Computed values

Crystal	Symmetry	System	Theory	Result	experiment
LaBrI2	P21/m	(001) face, 7.5 Å thick film	HSE06	electron affinity 3.32 eV	-
W2Ti2C3	R3m	niobium-for-titanium substitution (Nb(Ti)) (3-fold site), 1-in-8 replacement	PET-OMat-S (machine-learned potential)	substitution energy E_sub 0.37 eV	-
Y3RuAu2	P4/mmm	neutral Ru-on-Au antisite, 24-atom cell, from the pure elements	PET-OMat-S (machine-learned potential)	E_f 1.22 eV	-
Zr2Ge3SiN8	R3m	tin-for-silicon substitution (Sn(Si)), 1-in-4 replacement	HSE06	calculated largest eigenvalue gap in the neighborhood of the Fermi level 2.337 eV; calculated ε(lowest unoccupied) − ε(highest occupied) 2.337 eV	-
Cr3W2V	P4/mmm	(101) face, 11.2 Å thick film	HSE06	electronic density of states near the Fermi level (within about 0.2 eV) 0.551 states/eV per atom	-
Bi2IrLiO6	R3	neutral oxygen monovacancy (V(O)) (next to 1 Ir), relative to the pure elements, supercell of 30 atoms	PBEsol	E_f 3.10 eV	-
Y6BS5	C2/m	(010) face, 11.6 Å thick film	HISS	work function 2.23 eV	-
WNiO4	P2/c	-	mTASK	largest local magnetic moment (spin contribution) 1.714 Bohr magnetons	ordered moment 2.25 μB (single crystal, for Ni, single-crystal neutron diffraction)